{"formula": "VSiC2", "sg": "P63mc, #186", "xc": "PET-OMAD-S (machine-learned potential)", "bulk modulus B [GPa]": 205}
{"formula": "FePt2Ni", "sg": "P2/m, #10", "xc": "PET-OMat-S (machine-learned potential)", "bulk modulus B [GPa]": 140}
{"formula": "TaV3C4", "sg": "Pm-3m, #221", "xc": "PBEsol", "bulk modulus B [GPa]": 326}
{"formula": "KHgCl3", "sg": "Pm-3m, #221", "xc": "SevenNet-l3i5 (machine-learned potential)", "bulk modulus B [GPa]": 27}
{"formula": "half-Heusler TaFeSb", "xc": "MACE-MPA-0 (machine-learned potential)", "bulk modulus B [GPa]": 226}
{"formula": "Ba2TiTaO6", "sg": "P4/mmm, #123", "xc": "MACE-MPA-0 (machine-learned potential)", "bulk modulus B [GPa]": 145}
{"formula": "Ga3As2Sb", "sg": "Imm2, #44", "xc": "PBE", "bulk modulus B [GPa]": 55}
{"formula": "rocksalt ZrN", "sg": "Fm-3m, #225", "xc": "PBE", "bulk modulus B [GPa]": 250, "experimental value": "bulk modulus 248 GPa"}